lithium nickel oxide (LiNi3O4) (space group C2/m)
functional: r2SCAN+U+rVV10
bulk modulus K: 184 GPa

Zr5Co4Ni intermetallic (space group Cmcm), (0 1 0) face
functional: r2SCAN
remark: on (010), with the saddle 0.76 eV below the gas
activation barrier E_a for dissociative adsorption of H2O(g) calculated with the r2SCAN functional: 0.00 eV

titanium cadmium nitride (Ti2CdN) (space group P6_3/mmc)
functional: r2SCAN
Wulff shape elongation: 1
flatness of the equilibrium crystal shape: 1.01
area fraction of the dominant facet family in the Wulff shape: 45.5 %
Wulff-averaged surface energy: 1.79 J/m2
formation energy ΔE_f for a 5 nm crystallite: -0.904 eV per atom
Wulff shape sphericity Ψ: 0.93

yttrium zinc chromium sulfide (Y16Zn7CrS32) (space group P-43m), (2 1 0) face
functional: r2SCAN
remark: may be polar
surface energy σ: 0.8 J/m2

BaLaCuS3 (space group Cmcm), (011) surface
functional: r2SCAN
surface energy σ: 0.6 J/m2

InMg2N4P (space group Pc), point defect V_N⁰
functional: r2SCAN
change in total supercell magnetisation on introducing a vacancy: 1 Bohr magnetons

Bi2Mo3O12 (dibismuth trimolybdenum dodecaoxide) (space group P2_1/c), point defect Cu_i
functional: r2SCAN, against HSE06's band edges
donor energy level below the bottom of the conduction band: 0.09 eV
deepest defect level measured from the nearest band edge: 1.83 eV

MoSi2-type Zr2Pd (space group I4/mmm), (001) surface
functional: r2SCAN
surface energy σ: 1.7 J/m2

tetragonal As2BaNi2, (1 0 5) face, without spin polarization
functional: r2SCAN
surface energy σ: 0.7 J/m2

niobium copper antimonide (Nb2Cu3Sb4) (space group P6_3/mmc)
functional: r2SCAN
density ρ: 7.76 g/cc
formation energy ΔE_cp relative to the most competing phases: 166 meV atom⁻¹
cohesive energy per atom: 3.91 eV per atom
DOS at E_F: 0.45 per eV per atom

ErFeO3 orthoferrite
functional: r2SCAN
free energy of adsorption ΔG_ads of OH: 0.17 eV

tetragonal silver indium sulfide
functional: r2SCAN+rVV10
density ρ: 4.91 g/cc
formation energy ΔE_cp relative to the most competing phases: -10 meV atom⁻¹
cohesive energy per atom: 3.55 eV per atom
experiment: density = 5 g/cm³ (chalcopyrite, low-temperature form)

yttrium cobalt silicide (Y16CoSi31) (space group Fmm2)
functional: r2SCAN
density ρ: 4.27 g/cc
formation energy ΔE_cp relative to the most competing phases: 81 meV atom⁻¹
cohesive energy per atom: 5.07 eV per atom
DOS at E_F: 0.45 per eV per atom

sodium barium tantalum oxide (NaBa3TaO6) (space group R-3c)
functional: HSE06
computed minimum direct band gap: 4.96 eV
computed band gap with SOC: 4.95 eV
density ρ: 6.49 g/cc
formation energy ΔE_cp relative to the most competing phases: -64 meV atom⁻¹

calcium gallium oxide (Ca3GaO) (space group Pm-3m)
functional: r2SCAN+rVV10
formation energy from the elements: -1.5 eV per atom

KVOF4 (space group P21/c)
functional: r2SCAN
V/N: 14 Å3/atom
experiment: volume = 14.67 Å³/atom (diffraction)